When a substitutional Se atom (site 1 of 2) in tetragonal tellurium [P4/mmm] (12.5% Se doping) is calculated with GGA-PBEsol, the lattice parameter a is 3.102 angstrom, the c-axis lattice parameter is 3.115 angstrom, the mean distance between the dopant and its 6 nearest neighbours is 3.057 angstrom and the change in cell volume per atom is -4.097 %.

We ran PBE+D3(BJ) on Sb substituting for S in 1T-TiS2 [P-3m1] (under +1.5% of biaxial strain in the (0001) plane, 1 in 18) and found that its lattice parameter a is 3.412 angstrom, its c-axis lattice parameter is 5.519 angstrom, its mean distance between the dopant and its 3 nearest neighbours is 2.839 angstrom and its change in cell volume per atom is 0.645 %.

We ran rVV10 on SnSb2Te4 [R-3m] and found that its lattice parameter a is 4.425 angstrom, its c-axis lattice parameter is 41.76 angstrom, its volumetric mass density is 6.140 g cm⁻³, its mean distance to the closest neighbouring atom is 3.113 angstrom and its mean interlayer distance is 13.92 angstrom. In experiments on it, a = 4.296, c = 41.542 Å (powder X-ray diffraction at room temperature) and the density is 6.493 g/cm³ (trigonal, calculated from lattice parameters).

We ran rev-vdW-DF2 on a substitutional P impurity at the Te site (site 6 of 7) in trigonal GeBi2Sb2Te7 [P3m1] (14.3% P doping) and found that its lattice parameter a is 4.239 angstrom, its c-axis lattice parameter is 23.31 angstrom, its mean distance between the dopant and its 6 nearest neighbours is 2.920 angstrom and its change in cell volume per atom is -6.928 %.

We ran r²SCAN on a substitutional Te impurity at the P site in orthorhombic Na3AlP2 [Ibam] (6.25% Te doping) and found that its lattice parameter a is 6.831 angstrom, its length of lattice vector b is 13.26 angstrom, its c-axis lattice parameter is 6.038 angstrom, its mean distance between the dopant and its 2 nearest neighbours is 2.844 angstrom and its change in cell volume per atom is 2.910 %.

We ran GGA-PBE on a substitutional C impurity at the N site in trigonal ZrAlN2 [P-3m1] (5.56% C doping) and found that its lattice parameter a is 3.032 angstrom, its c-axis lattice parameter is 5.381 angstrom, its mean distance between the dopant and its 6 nearest neighbours is 2.207 angstrom and its change in cell volume per atom is 0.847 %.

We ran GGA-PBEsol on a (010) surface slab of TiAl2 (thickness ≈ 12 Å) and found that its lattice parameter a is 3.905 angstrom, its length of lattice vector b is 3.973 angstrom, its mean distance to the closest neighbouring atom is 2.708 angstrom and its distance between the outermost atomic planes is 10.25 angstrom.

When orthorhombic HfTiGe2Si2 [F222] is calculated with GGA-PBEsol, the lattice parameter a is 4.990 angstrom, the length of lattice vector b is 8.542 angstrom, the c-axis lattice parameter is 8.831 angstrom, the volumetric mass density is 7.549 g cm⁻³, the mean distance to the closest neighbouring atom is 2.624 angstrom and the minimum interatomic distance is 2.614 angstrom.

We ran r²SCAN on Ge4Si [I-4m2] and found that its lattice parameter a is 3.980 angstrom and its c-axis lattice parameter is 28.05 angstrom.

When tetragonal Ag6InSn [P4/mmm] is calculated with GGA-PBEsol (remark: doubtful: the k-mesh, or the interpolation on it, may be too coarse), the lattice parameter a is 4.147 angstrom and the c-axis lattice parameter is 8.361 angstrom.

We ran GGA-PBEsol on a substitutional O impurity at the N site (next to 3 Mo and 3 V) in trigonal VTiMo2N4 [P-3m1] (6.25% O doping) and found that its lattice parameter a is 2.817 angstrom, its c-axis lattice parameter is 10.96 angstrom, its mean distance between the dopant and its 6 nearest neighbours is 2.175 angstrom and its change in cell volume per atom is 0.306 %.

When a substitutional Ga impurity at the Si site (5-fold site) in orthorhombic LaPt2Si2 [Cmme] (site fraction 1/12) is calculated with GGA-PBEsol, the lattice parameter a is 6.022 angstrom, the length of lattice vector b is 6.086 angstrom, the c-axis lattice parameter is 9.831 angstrom, the mean distance between the dopant and its 5 nearest neighbours is 2.573 angstrom and the change in cell volume per atom is 0.673 %.

We ran GGA-PBEsol on a substitutional P impurity at the C site in hexagonal Si2CGe [P63mc] (site fraction 1/8) and found that its lattice parameter a is 3.505 angstrom, its c-axis lattice parameter is 11.81 angstrom, its mean distance between the dopant and its 4 nearest neighbours is 2.347 angstrom and its change in cell volume per atom is 4.574 %.

When orthorhombic hafnium germanate [Cmmm] is calculated with GGA-PBE (remark: doubtful), the lattice parameter a is 6.564 angstrom.

We ran GGA-PBE on orthorhombic sodium ferrate [Cmcm] and found that its lattice parameter a is 5.903 angstrom, its length of lattice vector b is 9.348 angstrom and its c-axis lattice parameter is 7.211 angstrom. As measured, it has a = 5.675, b = 9.349, c = 7.16 Å (powder, diffraction cell quoted from ICSD 50478, on the paper's own axes).

We ran GGA-PBEsol on HfZrTiN3 [P3m1] (under +3% of biaxial strain in the (0001) plane) and found that its lattice parameter a is 3.230 angstrom and its c-axis lattice parameter is 7.461 angstrom.